Simulation summary

crystal & space group & case & experiment & method & remark & result \\
\hline
Ga3SiCN3 & Pm & neutral C vacancy, 32-atom cell & - & HSE06 & - & average outward displacement of the defect's nearest neighbors -0.046 Å; greatest distance moved by any host atom 0.169 Å \\
NaLiSn2Br6 & R3 & Sb substituting for Sn (site 1 of 2), 1 in 6 & - & r²SCAN+D3(BJ)-ATM & - & total magnetic moment per cell 1 μB; maximum spin magnetic moment on a single atom 0.435 μB \\
hexagonal SnPt$_{2}$Si$_{2}$ & P6$_{3}$/mmc & Ga-for-Sn substitution (Ga$_{Sn}$), on 1 of 8 sublattice sites & - & r2SCAN & - & lattice parameter a 4.042 Å; unit cell dimension c 12.34 Å; average distance from the dopant site to its 6 nearest neighbors 2.726 Å; volumetric strain based on volume per atom -0.864 % \\
Ge6S3SeTe2 & Pm & neutral Se vacancy, 48-atom cell & - & PBEsol & - & average outward displacement of the defect's nearest neighbors -0.269 Å; greatest distance moved by any host atom 1.323 Å \\
MgNi2As & Cmcm & (010) surface, 14.4 Å film & - & r2SCAN & - & E$_{surf}$ 1.2 J m⁻² \\
hexagonal Pt$_{2}$Si$_{3}$ & P6$_{3}$/mmc & Bi-for-Si substitution (Bi$_{Si}$) (6-fold site), 2.38% Bi doping & - & HSE12s & - & density of states within about 0.4 eV of the Fermi energy 0.223 states/eV per atom \\
alpha-Ta$_{2}$C & - & Pb-for-Ta substitution (Pb$_{Ta}$), on 1 of 18 sublattice sites & - & HSE06 & - & ΔE$_{sub}$ 5.4 eV \\
monoclinic Ga$_{5}$P$_{4}$Sb & Cm & - & - & mBEEF & doubtful & average electron effective mass 0.22 mₑ \\
hexagonal CuAuY$_{2}$Si$_{2}$ & P$\bar{6}$m2 & (11$\bar{2}$0) surface plane, 6.3 Å slab & - & r2SCAN & - & vacuum work function 4.3 eV \\
cubic GaAgAuSc & F$\bar{4}$3m & (110) surface plane, 6.9 Å slab & - & TM & doubtful: the cells may differ in a second way, such as a distortion that only some of them made, so their differences needn't come from the stated change & density of states within about 0.2 eV of the Fermi energy 0.630 states/eV per atom \\
hexagonal HfBe$_{2}$ & P6/mmm & (11$\bar{2}$0) surface plane, 9.4 Å slab & - & r²SCAN+rVV10 & doubtful: it includes the strain energy of another functional's geometry & E$_{surf}$ 2.9 J m⁻² \\
Ca5Ir3O12 & P-62m & Pb substituting for Ca (6-fold site), 1 in 10 & - & r²SCAN+rVV10 & doubtful: it includes the strain energy of another functional's geometry & ΔE$_{sub}$ 4.0 eV \\
hexagonal TaTi$_{3}$C$_{2}$ & P6$_{3}$/mmc & F-for-C substitution (F$_{C}$), on 1 of 16 sublattice sites & - & r²SCAN+SOC & doubtful: it includes the strain energy of another functional's geometry & ΔE$_{sub}$ -2.3 eV \\
orthorhombic Mo$_{3}$W$_{2}$Nb & Cmmm & (100) surface plane, 9.0 Å slab & - & HSE12s+SOC & doubtful: it includes the strain energy of another functional's geometry & E$_{surf}$ 3.3 J m⁻² \\
WRuGe2 & Fm-3m & - & - & HSEsol+SOC & - & density of states within about 0.2 eV of the Fermi energy 1.019 states/eV per atom; avg. Fermi velocity v$_{F}$ 3.628 10⁵ m/s \\
tetragonal ZrHf$_{2}$GeO$_{8}$ & I$\bar{4}$2m & neutral interstitial Hf (Hf$_{i}$), cell size N$_{atoms}$ = 24 & - & HSE06 & doubtful & calculated maximum gap around the Fermi energy 1.620 eV \\
tetragonal W$_{2}$K$_{4}$OCl$_{10}$ & I4/mmm & - & a = 7.132, c = 17.648 Å (diffraction) & r2SCAN & - & lattice parameter a 7.044 Å; unit cell dimension c 17.82 Å \\
MnAl & Pm-3m & W substituting for Al, 12.5% W & - & r2SCAN & - & density of states within about 0.4 eV of the Fermi energy 0.549 states/eV per atom; spin polarization ratio near the Fermi energy -32.85 %; total magnetic moment per cell 25.53 μB; maximum spin magnetic moment on a single atom 3.433 μB \\
Y$_{4}$C$_{2}$Te & - & slab model of the (11$\bar{2}$0) surface, approximately 7 Å thick, indexed in the ordered unit cell, with S on the outermost Te sites & - & PBEsol & - & vacuum work function 2.7 eV \\
8H-SiC & - & Se-for-C substitution (Se$_{C}$) (site 4 of 4), 3.12% Se doping & undoped SiC (8H, P63mc): band gap 2.86 eV (indirect, exciton gap) & DD-PBE0 & - & calculated maximum gap around the Fermi energy 0.740 eV; calculated E$_{gap}$ (HOMO-LUMO) 0.740 eV \\
monoclinic CdZn$_{2}$HgS$_{4}$ & Pm & - & - & PET-MAD-S 1.6+D3(BJ) (machine-learned potential) & - & ΔE$_{f}$ -0.8 eV atom⁻¹ \\
trigonal TaZr$_{2}$SiC$_{4}$ & P3m1 & (11$\bar{2}$0) surface plane, 8.5 Å slab & - & r²SCAN+rVV10 & - & calculated band gap E$_{g}$ 0.0 eV \\
TaW2B6 & R-3m & - & - & LDA (VWN) & - & density of states within about 0.4 eV of the Fermi energy 0.330 states/eV per atom \\
monoclinic Al$_{3}$In$_{3}$PAs$_{5}$ & Pm & Si-for-As substitution (Si$_{As}$) (site 3 of 5), on 1 of 10 sublattice sites & - & LDA & doubtful: it includes the strain energy of another functional's geometry & ΔE$_{sub}$ 1.5 eV \\
cubic SnPdS & P2$_{1}$3 & (001) surface plane, 9.2 Å slab & - & SCAN+rVV10 & doubtful: it includes the strain energy of another functional's geometry & E$_{surf}$ 0.9 J m⁻² \\
rhombohedral Cr$_{4}$V$_{3}$ & R$\bar{3}$ & - & - & rMS-RPBEl & - & density of states within about 0.4 eV of the Fermi energy 0.863 states/eV per atom \\
KZnSb & P-6m2 & (11-20) surface, 6.7 Å film & - & r2SCAN & - & E$_{surf}$ 0.5 J m⁻² \\
rhombohedral PtIr & R$\bar{3}$m & (10$\bar{1}$1) surface plane, 9.5 Å slab & - & optB88-vdW & - & vacuum work function 5.5 eV \\
tetragonal AlAu$_{4}$Y$_{5}$ & P4/mmm & (110) surface plane, 5.0 Å slab & - & GAM & doubtful & density of states within about 0.2 eV of the Fermi energy 1.162 states/eV per atom \\
HfGeSe & P4/nmm & (100) surface, 3.7 Å film & - & HSE06 & doubtful: the k-mesh, or the interpolation on it, may be too coarse & vacuum work function 4.4 eV \\
cubic HgMnRb$_{2}$Cl$_{6}$ & Fm$\bar{3}$m & (100) surface plane, 14.4 Å slab & - & r2SCAN & not the ground state & average nearest-neighbor distance 2.659 Å; slab thickness between the outermost nuclei 14.13 Å; shortest interatomic contact 2.308 Å \\
ZrTe & - & atomically thin sheet & - & HSE06 & doubtful & CBM depth below vacuum 3.7 eV \\